r2SCAN gives Ge2 Pt6 Si1 [P-6] ((11-20) in-plane biaxial strain of -0.8%) a volume of 15.2 Å³ per atom.
PET-MAD-S 1.6+D3(BJ) (machine-learned potential) gives Bi1 Sb3 Se2 Te4 [Cm] (uniaxial [010] strain of +1.5%) an energy relative to the unstrained cell of 1.004 meV/atom and a uniaxial stress, positive in tension of 0.671 GPa.
PW91 gives the zirconium vanadium chromium nitride Zr4VCr2N7 [C2/m] (remark: doubtful: it includes the strain energy of another functional's geometry) a formation energy of -1.50 eV per atom.
LDA predicts that Au3In [Pm-3m] (remark: doubtful) has a mean Fermi velocity of 11.96 10⁵ m/s.
MACE-MPA-0 (machine-learned potential) gives Cs2PbSnI6 [P4/mmm] a formation energy of -1.13 eV per atom.
PBEsol gives scheelite-type calcium molybdenum oxide ((001) in-plane biaxial strain of -0.5%) a volume of 12.7 Å³ per atom. Measurements on unstrained CaMoO4 (I41/a) find a volume of 12.99 Å³/atom (298 K, diffraction).
LDA predicts that the vanadium tungsten nitride VW2N3 [R32] (R32 ordered phase, 42% dissimilar pairs) has a density of states within about 0.4 eV of the Fermi level of 0.478 states/eV per atom and an energy relative to the R32 order with 67% unlike pairs of 18.00 meV/atom.
PBEsol gives a two-dimensional structure of Br1 Ni1 S1 a density of states within about 0.2 eV of the Fermi level of 0.643 states/eV per atom.
LDA gives Hf3Se4Te2 [P-3m1] (remark: doubtful: it includes the strain energy of another functional's geometry) a formation energy of -1.14 eV per atom.
PBE gives ordered Cd0.25Zn0.75O [Cm] (under an applied pressure of 4 GPa) a mean electron effective mass of 0.08 electron masses.
HSE06 gives a sheet of InGaSe2 (+2% biaxial strain in its plane) a theoretical band gap of 2.17 eV.
PBE0@PBE gives a sheet of MoSSe (-2% biaxial strain in its plane) an ionization potential of 6.05 eV.